HSE06 gives Sn2Pb2HgTe5 in Imm2 a volume of 32.2 Å³/atom.
r²SCAN+rVV10 predicts that Sn2Pb2SeS2Te in Cm has an energy of formation of -0.52 eV/atom.
HSE06 predicts that Be2PN3 in Cmc21 has a calculated smallest direct gap of 6.592 eV.
LAK gives titanium orthosilicate in C222_1 a volume of 20.7 Å³/atom.
r2SCAN predicts that ordered InSb0.75P0.25 in Cm (under uniaxial strain of +1% in the [001] direction) has a volume of 32.9 Å³/atom.
In experiments on SrGe4O9 (P321), the volume is 12.60 Å³/atom (293 K, diffraction). vdW-DF3-opt1 gives SrGe4O9 in C2 a volume of 12.5 Å³/atom.
PET-MAD-S 1.6 (machine-learned potential) predicts that CdMg3SeTe3 in P3m1 has an energy of formation of -1.04 eV/atom.
PBEsol predicts that L21 InPd2Hf has a density of states within about 0.2 eV of the Fermi level of 0.580 states/eV per atom and a mean Fermi velocity of 4.611 10⁵ m/s.